[a Pourbaix diagram (r2SCAN, with tabulated energies of ions and oxides)] γ-Be2(BO3)F, pH: 7: Pourbaix decomposition energy at pH 7 and 1.23 V = 0.06 eV atom⁻¹, fraction of atoms, not counting oxygen and hydrogen, that pass into solution or the gas phase at pH 7 and a potential of 1.23 V = 25 %, volume ratio of oxygen-containing solid products to the parent phase at pH 7 and 1.23 V = 1.3
[a Pourbaix diagram (r2SCAN+rVV10, with tabulated energies of ions and oxides)] tetragonal Sr2ScO3Cl (space group P4/nmm), pH: 7: Pourbaix decomposition energy at pH 7 and 1.23 V = 0.47 eV atom⁻¹, fraction of atoms, not counting oxygen and hydrogen, that pass into solution or the gas phase at pH 7 and a potential of 1.23 V = 75 %, volume ratio of oxygen-containing solid products to the parent phase at pH 7 and 1.23 V = 0.3